DFT results

tetragonal Ti5CoZn4 (P4/mmm, #123); PET-OMat-S (machine-learned potential) (remark: without LO-TO splitting); highest zone-center phonon 258 cm⁻¹
triclinic C10H10Br2N2 (P-1, #2), at 1 GPa; EV93; electron effective mass 2.21 electron masses
cubic TmMg3 (Pm-3m, #221); PBEsol+SOC; density of states within about 0.2 eV of the Fermi level 2.806 states/eV per atom; largest spin moment on one atom 1.110 μB; largest orbital moment on one atom, in size 2.108 μB
NpB2Si (R-3m); r²SCAN; magnetic moment 0.87 μB per atom
MnCoGa (I4mm); r²SCAN; formation energy -0.28 eV per atom
monoclinic Pt2Ti2MoWS12 (C2, #5), on the lattice of Pt2Sn2MoWS12; r2SCAN+rVV10; magnetic moment 0.16 μB per atom
cubic IrSn2 (Fm-3m, #225), +1.6% biaxial strain in the (001) plane; GGA-PBEsol; volume 21.5 Å³ per atom; vs measured: unstrained IrSn2 (Fm-3m): volume 21.22 Å³/atom (diffraction)
RbYbS2 (P63/mmc); HSE (remark: 4f levels left out); theoretical smallest direct gap 4.181 eV
trigonal In3Al3P2As4 (P3m1, #156), +1.5% biaxial strain in the (0001) plane; r²SCAN; hole mass (harmonic mean over directions) 0.205 m_e; energy relative to the unstrained cell 4.979 meV/atom; mean in-plane stress, positive in tension 2.127 GPa
Ga6AlSb3As4 (Imm2); PBEsol0; theoretical smallest direct gap 1.368 eV
orthorhombic Pd5AuCu8 (Amm2, #38), at 10 GPa; v2-sregTM; density of states within about 0.4 eV of the Fermi level 0.396 states/eV per atom
monoclinic tricalcium divanadate (C2, #5); PET-OMAD-S (machine-learned potential) (remark: doubtful); lowest optical phonon at the zone centre (negative if imaginary) -40.60 cm⁻¹
trigonal NbPt3S3Se5 (P3m1, #156); r2SCAN+D3(BJ); lattice constant a 3.598 Å; lattice constant c 22.18 Å; density 7.806 g/cm³; mean distance to the nearest neighbour 2.479 Å; shortest distance from S to its first shell of neighbours 2.409 Å; longest distance from S to its first shell of neighbours 2.411 Å
CrWN2 (Cm), -2.25% biaxial strain in the (001) plane, other dimensions held; CHGNet 0.3.0 (machine-learned potential); energy relative to the unstrained cell 18.86 meV/atom; mean in-plane stress, positive in tension -15.12 GPa
rhombohedral VB3 (R-3m, #166); r²SCAN; formation energy -0.53 eV per atom
orthorhombic CsUZrTe5 (Pmma, #51); SevenNet-l3i5 (machine-learned potential); volume 36.5 Å³ per atom; vs measured: volume 34.21 Å³/atom (153 K, diffraction)
monoclinic BiCrCl6 (C2, #5), on the lattice of BiCrBr6; rVV10; largest spin moment on one atom 2.761 μB
tetragonal CaSnN2 (P4/nmm, #129); LDA; median energy of the optical transitions 5.232 eV
monoclinic ordered WS0.75Se1.25 (Pm, #6), -1.6% biaxial strain in the (001) plane; r2SCAN+D3(BJ) (remark: doubtful); electron effective mass 0.46 electron masses
AlVO3 (C2/m), spins up-up-down; GGA-PBEsol; density of states within about 0.4 eV of the Fermi level 0.511 states/eV per atom; spin polarisation near the Fermi level 26.32 %; largest spin moment on one atom 1.647 μB; energy relative to the parallel start 70.75 meV per V atom
tetragonal TaPd (P4/mmm, #123); SevenNet-l3i5 (machine-learned potential); bulk modulus 206 GPa
monoclinic Ni7Cu2 (C2/m, #12); BEEF-vdW; theoretical band gap 0.00 eV
rhombohedral Sr2HfBiO6 (R3, #146), on the lattice of Ca2HfBiO6; GGA-PBEsol; mean distance to the nearest neighbour 2.123 Å; mean distance from the Sr site to its 6 nearest neighbours 2.548 Å
monoclinic Ca2GeS4 (P21/m, #11), +1.2% uniaxial strain along [001]; revPBE0; theoretical smallest direct gap 4.194 eV